First-principles data

## CdCu<sub>2</sub>SiSe<sub>3</sub>Te (Cm), (010) surface plane, t<sub>film</sub> = 8.2 Å
SOGGA results
theoretical smallest direct gap: 1.420 eV

## Ga<sub>2</sub>PtCa (Cmcm)
r²SCAN+SOC results
volume: 19.1 Å³ per atom

## NbTa<sub>6</sub>N<sub>7</sub> (Amm2), neutral native N interstitial, supercell of 28 atoms
DFT-r2SCAN results
largest shift of a host atom: 0.682 Å

## ZnS (P3m1)
DFT-HSE06 results
theoretical widest gap near the Fermi level: 3.345 eV
theoretical gap between filled and empty levels: 3.345 eV
experiment: ZnS (F-43m): band gap = 3.7 eV (295 K, optical transmission)

## SnRh<sub>2</sub>Y (I4/mmm), Al atom occupying a Sn lattice site, 1 of 8 replaced
DFT-PBEsol results
substitution energy: -0.17 eV

## CoIr<sub>4</sub>Y<sub>2</sub>Si<sub>3</sub> (P-4m2), Pd atom occupying an Ir lattice site (site 1 of 3), 1 of 16 replaced
HSE12s results
density of states within about 0.4 eV of the Fermi level: 0.409 states/eV per atom
spin polarisation near the Fermi level: -4.05 %
net spin moment of the cell: 8.979 μB
largest spin moment on one atom: 2.294 μB

## monoclinic HfO2 (P21/c), (100) surface, 10.0 Å film
mBEEF results
remark: doubtful: it includes the strain energy of another functional's geometry
surface energy: 1.68 J/m²

## GaZn<sub>2</sub>AlNi<sub>3</sub> (C2/m)
SCAN results
remark: doubtful: it includes the strain energy of another functional's geometry
energy of mixing from Ni3Zn3Ga and Ni3Al3Ga in the R-3m structure: 1.882 meV/atom